Computed values

harmonic transition-state theory on r²SCAN+rVV10//rev-vdW-DF2 predicts that C2H4(ads) → CH2CH(ads) + H(ads) on tetragonal MoSi2(110) (Mo/Si termination) (remark: the same calculation in rev-vdW-DF2 missed its lab check on barriers) has a log₁₀ of the forward rate constant k_f (s⁻¹) at 200 °C of 7.4, a log₁₀ of the forward rate constant k_f (s⁻¹) at 300 °C of 8.5, a log₁₀ of the forward rate constant k_f (s⁻¹) at 400 °C of 9.2, a log₁₀(k_−1/s⁻¹), reverse step, per site with θ = 1 for each reacting adsorbate, T = 300 °C of 10.0 and a log10 γ at 300 °C, γ = reaction probability per gas-surface collision of 0.0.
HSE06 ΔSCF on r²SCAN+rVV10 geometries gives a C atom (bonded to 3 H and Si; one of 3 alike) of intact adsorbed SiMe3Cl on clean surface of InGaZnO4 in the amorphous phase (coverage 0.86 per nm²) (remark: its lab check passed, but had no case like this; one small patch, and a learned potential made the glass; at best metastable, as a reacted form is lower) a C 1s core ionization energy (relative to the vacuum level of the surface with no adsorbate, calibrated using one experimental peak) of 290.28 eV.
PBEsol ΔSCF on r²SCAN+rVV10 geometries predicts that a Zr atom (in C6H18N3Zr; bonded to 3 N, and to 3 O of the surface) of reacted ZrCp(NMe2)3 (split into C6H18N3Zr (on Al and O) and C5H5 (on Al)) on pristine α-Al2O3(0001) (coverage 0.73 per nm²) (remark: its lab check passed, but had no case like this; its calibration, in a metal, may not carry over; other products may be lower; less sure, as electrons probably drifted into a level that the hole pulls down; less sure for a transition metal in a compound) has a Zr 3d5/2 core ionization energy (relative to the vacuum level of the surface with no adsorbate, calibrated using one experimental peak) of 186.52 eV.
ωB97M-V//ωB97X-D3(BJ) predicts that the oxidative addition reaction Rh(CH2CHCH2)(CO) + Si2H6 → Rh(CH2CHCH2)(SiH3)2(CO) in the gas phase (remark: this method missed its lab check on activation energies) has an enthalpy of activation at 298 K (singlet pathway, from separated reactants) of -126.5 kJ mol⁻¹.
r²SCAN gives a substitutional O atom (O_{Si}) in diamond cubic silicon in Fd-3m (charge +1, C2v symmetry) a ⟨d(O–Si)⟩ (defect O, 2 neighbors, 64-site cell, 1 k-point) of 1.712 angstrom and a net integrated spin magnetization of 1 Bohr magnetons.
PBEsol + Boltzmann transport with a constant mean free path gives Rh5Mg2GeB2 in P4/mbm (r2SCAN structure) (remark: the same calculation in r2SCAN missed its lab check) a single-band carrier concentration at 295 K from the absolute value of the mean R_H of 0.573 ×10²² cm⁻³ and a μ_H/λ at 295 K (mean free path λ in nm) of 3.65 cm²/Vs.
r²SCAN+rVV10 predicts that an unsupported 6-cation-layer (001) slab cleaved from ferroelectric o-ZrO2 (Pca21) (polar axis c, with 3 H2O taken up on each face per 27 Å² cell, faces named by its polarization as cut) (remark: not checked against measurements; the film left that phase as it relaxed, and what it became depends on the search) has a distance between cation planes 1 and 2, counting from the positively polarised side of 2.776 angstrom, a distance between cation planes 2 and 3, counting from the positively polarised side of 2.362 angstrom, a distance between cation planes 3 and 4, counting from the positively polarised side of 2.806 angstrom, a distance between cation planes 4 and 5, counting from the positively polarised side of 2.364 angstrom and a distance between cation planes 5 and 6, counting from the positively polarised side of 2.774 angstrom.
r²SCAN on r²SCAN+rVV10 geometries gives reacted SiCl4 (split into Cl3Si (on Ru) and Cl (on Ru)) on adsorbate-free Ru (0001) facet (coverage 0.99 per nm²) (remark: other products may be lower) a surface work function in the presence of the adsorbate of 5.03 eV.
r²SCAN on HSE06 geometries gives the complex formed by substitutional Ge on the Si site and an O-site vacancy (Ge_{Si}–V_{O}) in quartz (silicon dioxide) in P3221 (charge +1, spin 1/2, about C1 symmetry, nucleus: Si with 4 O at 1.61 to 1.62 Å, 3.2 Å from the atom with the most spin) (remark: this charge is never the stable one; the isotropic part lacks core polarization) a ²⁹Si Fermi contact term of -25.5 MHz and an anisotropic ²⁹Si hyperfine constant b (A∥ = a + 2b) of -2.25 MHz.
PBEsol on r²SCAN+rVV10 geometries predicts that N_O at the 180° domain wall on (100) in polar orthorhombic HfO2 (space group Pca2_1) (with the tetragonal pattern kept and the polar layers in register, charge -1, defect at (0.25, 0.75, 0.25) of the non-polar parent's cell, 3-fold O site, one defect per 51 Å² of wall, wall moving with oxygen staying in its cation tetrahedron) (remark: not checked against measurements; the fixed cell favours places midway through a step; depends on the cell's width; uncorrected for its images' field, which can attract the wall) has an E_b (wall step through the defect, easier direction) of 0.237 eV, an energy barrier for the domain wall to step through the defect in the harder direction of 0.368 eV, an overall migration barrier of the domain wall past the defect in the easier direction of 0.386 eV and an overall activation energy for the domain wall to cross the defect, harder direction of 0.396 eV.
PBE0-D3(BJ)//ωB97X-D3(BJ) gives the gas-phase electron-impact dissociative ionization e + AlBr3 → AlBr2⁺ + Br + 2e (remark: not checked against measurements) a thermochemical threshold E_th(0 K) of 11.74 eV.
HSE06 gives a vacancy of Ge next to a vacancy of O in rutile GeO2 in P42/mnm (charge -1, spin 1/2, about Cs symmetry, nucleus: Ge with 6 O at 1.87 to 1.95 Å, 3.36 Å from the atom with the most spin) (remark: the isotropic part lacks core polarization) a ⁷³Ge isotropic HF parameter a of 0.59 MHz and a ⁷³Ge dipolar hyperfine constant T (A∥ = a_iso + 2T) of -0.06 MHz.
HISS gives Cl on S's site with added H near the interface of amorphous HfO2 on monolayer MoS2 (1.3 Å into the monolayer MoS2 from interface 1) (remark: one site in one model; one charge is only metastable; the same calculation in HSE06 missed its lab check) a trap level E_t(0/-1) measured from E_V of the MoS2 monolayer of 2.43 eV and a trap level E_t(-1/-2) measured from E_V of the MoS2 monolayer of 2.56 eV.
LAK + Boltzmann transport with a constant mean free path gives Co3HfB2 in P6/mmm (r2SCAN structure) (remark: not checked against measurements; the lattice has imaginary phonons at 295 K in one or more functionals) a three-axis average of the transverse orbital MR at a field-mean free path product of 100 T nm of 2.1 %, a three-axis average of the transverse orbital MR at a field-mean free path product of 1000 T nm of 42 %, an orbital LMR at B × MFP = 100 T nm (mean of three axes) of 1.2 % and an orbital LMR at B × MFP = 1000 T nm (mean of three axes) of 20 %.
B2GP-PLYP-D3(BJ)//ωB97X-D3(BJ) predicts that the gas-phase EI fragmentation pathway GeCl3I + e⁻ → GeCl2I + Cl⁺ + 2e⁻ (remark: not checked against measurements) has a thermochemical threshold E_th(0 K) of 16.53 eV.
ωB97M-V//r²SCAN+rVV10 predicts that TiCl4 on fluorinated monoclinic HfO2(-111) with 18.3 F/nm² (coverage 0.76 per nm², intact) (remark: not checked against measurements; partly dissociated, with a bond stretched by over 18%; the surface is metastable, as it has a lower form; a bond of the surface opens) has an adsorption energy, negative when adsorption is favourable of -1.10 eV.
HSE06 on r²SCAN+rVV10 geometries predicts that Dy-doped rocksalt AlN with 33.3% of the cation sites substituted (stress-free, one quasi-random Al32Dy16N48 cell) (remark: the same calculation in r2SCAN+rVV10 missed its lab check) has an energy above the wurtzite phase of 325.3 meV per formula unit.
TASK on r²SCAN+rVV10 geometries gives an orthorhombic (Pca2_1) Hf0.5Zr0.5O2(001) ferroelectric capacitor with Mo(110) electrodes at zero bias (8 cation planes thick, ordered alloy, bcc Mo strained to fit the film, abrupt single-domain model, polarization counted from cubic fluorite, with 1/2 O removed for each outermost cation at its top interface, polarized toward the top interface) (remark: the same calculation in HSE06 missed its lab check) a Schottky barrier for electrons Φ_Bn (P away from the contact) of 1.89 eV, a Schottky barrier for electrons Φ_Bn (P toward the contact) of 1.21 eV, a hole barrier Φ_h at the interface with negative bound polarization charge of 3.45 eV and a hole barrier Φ_h at the interface with positive bound polarization charge of 4.12 eV.
r²SCAN predicts that an O atom (bonded to 3 In and 1 Zn; 2.66 Å from the defect) at an O vacancy holding one H (charge -1; as H on metal; the missing O was bonded to 1 In, 1 Ga and 1 Zn; nearest metals In at 1.7 Å, In at 2.0 Å, In at 2.3 Å, Zn at 2.3 Å and Zn at 3.7 Å) in amorphous indium gallium zinc oxide with an atomic ratio of In:Ga:Zn = 5:1:6 (remark: not checked against measurements; a learned potential made the glass; the structure isn't a minimum in HSE06; metals trap two of the electrons, and in HSE06 such forms are almost never as stable as charge +1; without the cell's charged background, about 0.2 eV higher per unit of positive charge; with the core hole its sign may differ) has an O 1s BE shift (initial state only) vs. mean O BE of the defect-free film of 0.26 eV and an initial-state chemical shift of the O 1s XPS binding energy from the same atom's defect-free value of 0.18 eV.
RPBE//rev-vdW-DF2 predicts that H elimination from cyclo[CH2CH2CH2CHCH2CH2CHCH]* on Rh(211) to give cod* + H* (cod: 1,5-cyclooctadiene) (remark: not checked against measurements) has a ΔE of reaction with adsorbates at infinite separation of -0.56 eV.
PBEsol + harmonic transition-state theory on rescaled r²SCAN geometries and vibrations gives O_{i} migration in gold in Fm-3m (remark: the same calculation in r2SCAN missed its lab check on diffusivities; most of the impurity would be trapped at vacancies, so a measured diffusivity would be lower) a log₁₀[D(100 °C)/(m² s⁻¹)] of -13.9, a log₁₀[D(400 °C)/(m² s⁻¹)] of -10.5, a log₁₀[D(800 °C)/(m² s⁻¹)] of -8.9, an apparent activation energy of the diffusion coefficient at 400 °C of 0.56 eV and a log10 D_0 (D_0 in m²/s, T = 400 °C) of -6.3.
r²SCAN + transition-state theory with r²SCAN vibrations predicts that hafnium monosilicide in Pnma (stoichiometric crystal) (remark: this method missed its lab check on diffusion in compounds; a lower path may exist) has an E_a(D_f.u., ∥ a, 300 °C) for net transport of whole formula units, non-tracer of 6.08 eV, a log10 D_a of whole formula units (D_a in cm²/s, net transport along a, not tracer) at 100 °C of -81.6, a log10 D_a of whole formula units (D_a in cm²/s, net transport along a, not tracer) at 300 °C of -53.0, a log10 D_a of whole formula units (D_a in cm²/s, net transport along a, not tracer) at 400 °C of -45.0, a pre-exponential factor of the net-transport (non-tracer) diffusion coefficient of whole formula units along the a axis of 3 cm²/s and a V_a of D_f.u. parallel to the a-axis (net-transport diffusivity of whole formula units, not tracer) of 1.61 atomic volumes.
harmonic transition-state theory on optB88-vdW//rev-vdW-DF2 predicts that the surface reaction CH3CH(a) → CH2CH(a) + H(a) on the Si termination of TiSi(210) (unit cell axes b < c < a) (remark: the same calculation in rev-vdW-DF2 missed its lab check on barriers) has a log₁₀ of the forward rate constant k_f (s⁻¹) at 200 °C of 7.2, a log₁₀ of the forward rate constant k_f (s⁻¹) at 300 °C of 8.3, a log₁₀ of the forward rate constant k_f (s⁻¹) at 400 °C of 9.0 and a log₁₀(k_−1/s⁻¹), reverse step, per site with θ = 1 for each reacting adsorbate, T = 300 °C of 10.7.
HSE06 on r²SCAN+rVV10 geometries gives tetragonal P42/nmc HfO2 co-doped with Ta on 3.12% of cation sites and N on 1.56% of anion sites (stress-free, one quasi-random Hf31TaO63N cell) (remark: the same calculation in r2SCAN+rVV10 missed its lab check; the tetragonal cell is distorted, and is tetragonal only on average) an E − E_Pca2_1 of 69.9 meV per formula unit.
r²SCAN predicts that a Ga atom (with a share of the trapped electrons; neighbours O at 1.85, 1.88 and 1.91 Å; nearest metal Ga at 2.48 Å; 3.45 Å from the defect) at interstitial H (charge -1; as a hydroxyl; nearest metals Ga at 2.6 Å, Zn at 2.7 Å, Ga at 3.1 Å, Ga at 3.2 Å and Ga at 3.3 Å) in non-crystalline Ga-Zn oxide of metal composition Ga:Zn = 5:1 (remark: such values missed their lab check; a learned potential made the glass; metals trap two of the electrons, and in HSE06 such forms are almost never as stable as charge +1; includes a lasting rearrangement of the glass) has a C_Q(⁷¹Ga) of -18.3 MHz and an EFG tensor asymmetry of 0.55.
LAK on r²SCAN geometries gives a Ga atom (bonded to 4 O; to 5 O without the defect; 2.85 Å from the defect) at interstitial H (charge -1; as H on metal; nearest metals Ga at 1.6 Å, Ga at 1.9 Å, Ga at 2.8 Å, Ga at 2.9 Å and Ga at 2.9 Å) in amorphous Ga2O3 (remark: such values missed their lab check; a learned potential made the glass; usually not the lowest form at this charge) a C_Q(⁷¹Ga) of -20.7 MHz.
PBEsol (partly with r²SCAN force constants) + T-matrix and Boltzmann transport gives substitutional C on the Mg site (C_{Mg}) in rock salt magnesia (charge -2, 2 unpaired electrons, C relaxed off the site, like an interstitial beside a vacancy, no free-carrier scattering) (remark: the same calculation in r2SCAN missed its lab check on dopants that give free carriers; the defect's scattering is probably a little low; leaves out scattering by the defect's spin or reorientation) a κ_lat(300 K) at a defect concentration of 1×10¹⁷ cm⁻³ of 54.2 W/m·K, a κ_L at 300 K with 1 × 10¹⁸ defects/cm³ of 53.7 W/m·K, a phonon contribution to the thermal conductivity at 300 K with 1 × 10¹⁹ defects per cm³ of 49.6 W/m·K, a 300 K lattice thermal conductivity at a defect density of 1E20 cm-3 of 31.3 W/m·K and a phonon thermal conductivity at 300 K and a defect density of 1 × 10²¹ cm⁻³ of 11.0 W/m·K.
LAK on r²SCAN geometries gives a Zn atom (bonded to 4 O; 2.50 Å from the defect) at interstitial H (charge -1; as a hydroxyl; nearest metals Zn at 2.5 Å, Ga at 2.5 Å, Zn at 2.5 Å, In at 2.6 Å and In at 2.8 Å) in amorphous indium gallium zinc oxide with an atomic ratio of In:Ga:Zn = 3:1:1 (remark: such values missed their lab check; a learned potential made the glass; it may ionize in a larger cell; metals trap two of the electrons, and in HSE06 such forms are almost never as stable as charge +1; includes a lasting rearrangement of the glass) an electric quadrupole interaction constant C_Q(⁶⁷Zn) of -27.4 MHz.
optB88-vdW//rev-vdW-DF2 predicts that the reaction 7/3 Al(CH3CH(CH2)CH3)3(g) + 1/3 [CuI]3(g) → CuAl2(s) + 1/3 AlI3(g) + 7 CH3C(CH2)CH3(g) + 7/2 H2(g) (remark: this method missed its lab check, putting depositions too far uphill) has a reaction energy (electronic) of 3.87 eV, a free energy change of the reaction at 200 °C, 1 bar of each gas of -2.80 eV, a free energy change of the reaction at 300 °C, 1 bar of each gas of -3.98 eV and a free energy change of the reaction at 400 °C, 1 bar of each gas of -5.17 eV.
HSE06-D3(BJ)//r²SCAN+rVV10 gives the reaction O-H* + Hf(NEtMe)4 → O-Hf(NEtMe)3* + HNEtMe (first ligand exchange) on hydroxylated wurtzite ZnO(10-10), with 3.0 terminal OH, 3.0 bridging OH and 3.0 H2O per nm² (1.34 nm² cell) (remark: r2SCAN+rVV10 missed its lab check on barriers; a barrierless path may exist; includes a rearrangement after desorption) an energetic span δE, max(E_j − E_i) with state j after state i, desorption included of 0.03 eV.
rev-vdW-DF2 predicts that interstitial H inside the layer in free-standing monolayer 2H-MoS2 has a q at E_F = E_VBM + E_g/2 of 1 e.
RPBE on rescaled r²SCAN geometries gives titanium disilicide in Cmcm a ΔE_f of -0.52 eV atom⁻¹. As measured, TiSi2 (Fddd) has a formation enthalpy of -170 kJ/mol (give or take 0.029, by high-temperature calorimetry).